Q: What does DFT (PBE) give for rhombohedral NaInO2 in R-3m, rhombohedral (uniaxial [11-20] strain of +2%)?
A: The CBM effective mass is 0.27 m_0.

Measurements on NbNO (P21/c) find a band gap of 2.1 eV (film).
Q: What does WC give for tetragonal NbNO in I4_1md, tetragonal (uniaxial [110] strain of +1%)?
A: The computed lowest direct band-gap energy E_dir is 1.344 eV.

Task: estimate the PBE+U result for orthorhombic In2CrF5 in Cmcm, orthorhombic.
Answer: ΔE_f -2.48 eV per atom

Measurements on CoFe (Pm-3m) find an ordered moment of 2.8 μB (for Fe, ordered alloy, approximate, neutron diffraction and magnetization).
Q: What does DFT (PBEsol) give for CoFe in Imma (started as Imma)?
A: The total DOS at the Fermi energy is 0.650 states/eV per atom, the mean carrier speed at the Fermi energy is 4.152 10⁵ m/s, the spin polarisation of the electronic states near the Fermi level is -52.17 % and the max. atomic spin moment m_s is 2.786 Bohr magnetons.